SrCu3Si2 (C2/m, No. 12)
functional: anisotropic Eliashberg theory in r2SCAN
superconducting temperature by anisotropic Eliashberg theory in r2SCAN, with any correction for spin-orbit coupling: 0.9 K

anticotunnite cesium selenide, (011)-oriented surface
functional: r2SCAN+rVV10
ionization potential: 2.62 eV

Sr2La2Cr3SbO12 (C2/m, No. 12)
functional: HSE06 hybrid DFT
remark: with a line 96% as strong at 387 cm⁻¹
frequency of the strongest infrared line in HSE06: 616 cm⁻¹

CaIr2O6 (P-31m, No. 162)
functional: r2SCAN+DMFT at 600 K with no U on the anions
remark: as a metal, which may be false
weight of the conductivity under 0.5 eV by DMFT, as a share of the bands': 104 %
daylight transmittance of a 10 nm film by DMFT: 83 %
solar absorptance of a metal's flat surface by DMFT: 70 %
absorption coefficient at 633 nm by DMFT: 6.0 per μm
reflectance at 633 nm by DMFT: 8 %
paramagnet's gap in DMFT's optics: 0.0 eV

ScGaO3 (C2/m, No. 12), temperature: 300
functional: HSE06 hybrid DFT
lattice thermal conductivity in its best direction at 300 K by the Boltzmann equation in HSE06: 33.06 W/(m K)
mean lattice thermal conductivity with one isotope of each element at 300 K by the Boltzmann equation in HSE06: 22.67 W/(m K)
share of the heat-carrying phonons' scattering that is by four-phonon collisions at 300 K by the Boltzmann equation in HSE06: 3.5 %
free path beyond which half of the heat is carried at 300 K by the Boltzmann equation in HSE06: 69.0 nm
lattice thermal conductivity along a at 300 K by the Boltzmann equation in HSE06: 15.52 W/(m K)
lattice thermal conductivity along b at 300 K by the Boltzmann equation in HSE06: 33.06 W/(m K)

CsBiZnTe3 (Cmcm, No. 63)
functional: r2SCAN+rVV10
shear modulus: 14 GPa
Young's modulus: 35 GPa

rosenhahnite (Ca3Si3O8(OH)2)
functional: r2SCAN meta-GGA
formation energy: -2.91 eV/atom

Ba2ZnSb2 (Ibam, No. 72)
functional: AMSET without the carriers' screening of phonons (r2SCAN's bands fitted to HSE06's, with spin-orbit coupling)
share of polar phonons in the pure crystal's scattering of holes at 900 K: 97 %
ratio of the best axis's peak power factor with holes at 900 K by AMSET to the worst axis's at that doping: 10.9
peak power factor with holes at 900 K by AMSET along the best axis: 25.4 μW/(cm K²)
conductivity with 10¹⁹ holes per cm³ at 900 K by AMSET: 22 S/cm
mobility with 10¹⁹ holes per cm³ at 900 K by AMSET: 12 cm²/(V s)

Ti2NbPd (Fm-3m, No. 225)
functional: r2SCAN meta-GGA
computed band gap: 0.00 eV

Mn3Fe3Ga2 (P-4m2, No. 115)
functional: r2SCAN meta-GGA
largest atomic moment: 3.55 μB
magnetisation: 0.82 T
size of the spin polarisation at Fermi level: 32 %
lead of parallel spins over the best other order: -39 meV per magnetic atom

Ni3O(OH)4 (Pnma, No. 62), (101)-oriented surface
functional: r2SCAN+U
surface energy: 0.25 J/m2

MgZn2Te3 (Cc), (010) surface
functional: r2SCAN meta-GGA
surface energy: 0.33 J/m2

SrMgCl4 (I41/a)
functional: r2SCAN meta-GGA
volume: 26.1 Å³/atom

HfH2S (P-3m1, No. 164)
functional: r2SCAN+rVV10
formation energy: -0.95 eV/atom

C14 MoBe2 (P63/mmc)
functional: r2SCAN+rVV10
density: 6.11 g/cm³
energy above competing phases: -109 meV/atom
cohesive energy: 4.92 eV/atom
states at Fermi level: 0.31 per eV per atom
expt.: density = 6.058 g/cm³ (X-ray density)

AgAlSeS (Cc)
functional: HSE06+D3
computed least direct gap: 2.81 eV
density: 4.64 g/cm³
energy above competing phases: 7 meV/atom

Rb2SiS3 (C2/m, No. 12)
functional: r2SCAN meta-GGA
lattice thermal conductivity in its best direction at 300 K by the Boltzmann equation in r2SCAN: 0.75 W/(m K)

orthorhombic zinc tin nitride (Pna2_1, No. 33)
functional: HSE06 with spin-orbit coupling where it matters, over all directions
electron effective mass: 0.13 m_e

ZnGaAlO4 (Imma)
functional: r2SCAN meta-GGA
volume: 9.9 Å³/atom

Sb4Te3S3 (R3m, No. 160)
functional: HSE06+D3
computed least direct gap: 0.38 eV
density: 6.08 g/cm³
energy above competing phases: 31 meV/atom

magnesium metagermanate ilmenite
functional: r2SCAN+U
remark: without LO-TO splitting
highest zone-center phonon: 714 cm-1
expt.: highest zone-centre phonon = 719 cm⁻¹ (powder, 293 K, Raman spectroscopy)

Pa3Au4Zn2 (C2/m, No. 12)
functional: r2SCAN+rVV10, harmonic
root-mean-square displacement of Zn along one axis at 298 K by r2SCAN: 0.108 Å

K2HgSe2 (I4/mmm)
functional: Boltzmann equation in the hybrid HSE06
share of the lattice thermal conductivity that is tunnelling between modes at 300 K by the Boltzmann equation in HSE06: 6.29 %
ratio of the best direction's lattice thermal conductivity to the worst's at 300 K by the Boltzmann equation in HSE06: 1.18
lattice thermal conductivity in its worst direction at 300 K by the Boltzmann equation in HSE06: 1.10 W/(m K)
mean width of the phonons, as a share of their frequency, at 300 K by the Boltzmann equation in HSE06: 4.75 %
mean lattice thermal conductivity in HSE06 at 300 K: 1.23 W/(m K)

Zr3SnO8 (P-1)
functional: r2SCAN meta-GGA
shear modulus: 81 GPa
Young's modulus: 214 GPa